Simulation summary

formula & symmetry & system & theory & volume per atom [Å^3/atom] & experiment \\
\hline
A15 IrV$_3$ & Pm$\bar{3}$n & - & WC & 13 & volume 13.70 Å³/atom (diffraction) \\
Sr4SbPBr2 & I-4m2 & - & HSE06 & 34 & - \\
Cu2Sc2STe3 & C2 & +1% biaxial strain in the (100) plane & HSE06 & 24 & - \\
chalcopyrite SnMgP$_2$ & - & - & HISS & 25 & - \\
As$_4$SeS$_3$Cl$_4$ & Cm & - & r²SCAN+D3(BJ) & 25 & - \\
Al$_2$GaAs$_3$ & I$\bar{4}$m2 & ε$_{biax}$ = +2.4% in the (110) plane & LDA & 23 & - \\
Na2CoO2 & R-3m & - & SevenNet-0 (machine-learned potential) & 17 & - \\
YCuGe & P6$_3$mc & - & HISS & 19 & - \\